## SrAl3Ga (Cmme)
PET-OMat-S (machine-learned potential) results
highest phonon frequency at q = 0 for the cell used in the calculation: 354.2 cm^-1
E − E(I4̄m2 ordering): -3.201 meV atom⁻¹

## NiFe (Fd-3m)
EAM (force field) results
atomic volume: 10.6 Å3/atom
expt.: NiFe (P4/mmm): volume 11.49 Å³/atom (diffraction)

## HfSiO4 (P-3m1), at 2 GPa
PBE results
computed bandgap energy: 3.84 eV
expt.: HfSiO4 (amorphous) at ambient pressure: band gap 6.0 eV

## GeSi2N4 (Pm), -0.75% biaxial strain in the (010) plane
PBE results
unit-cell parameter a: 7.727 Å
b: 2.994 Å
c-axis lattice parameter: 7.756 Å
calculated density: 3.937 g/cc
mean nearest-neighbor separation: 1.750 Å
shortest bond length from Ge to its first coordination sphere: 1.816 Å

## CuGaO₂ (copper gallium oxide) (P3m1, #156), under 4 GPa pressure
PBE results
atomic volume: 12.0 Å3/atom
expt.: CuGaO2 (R-3m) at ambient pressure: volume 11.32 Å³/atom (diffraction)

## Fe-Co-Ag-Pb compound FeCoAgPb (F4̄3m, #216), under 6 GPa pressure
EAM (force field) results
atomic volume: 16.3 Å3/atom

## YCo₄P₁₂ (yttrium cobalt phosphide) (Im3̄, #204)
PBE results
net magnetic moment μ: 0.00 μB/atom

## pyrite IrTe₂
r2SCAN results
calculated density: 10.79 g/cc
mean nearest-neighbor separation: 2.683 Å
unit-cell parameter a: 6.506 Å
average of the 6 shortest interatomic distances from the Ir site: 2.683 Å
expt.: a = 6.432 Å (powder); IrTe2 (P-3m1): density 10.3 g/cm³ (X-ray density)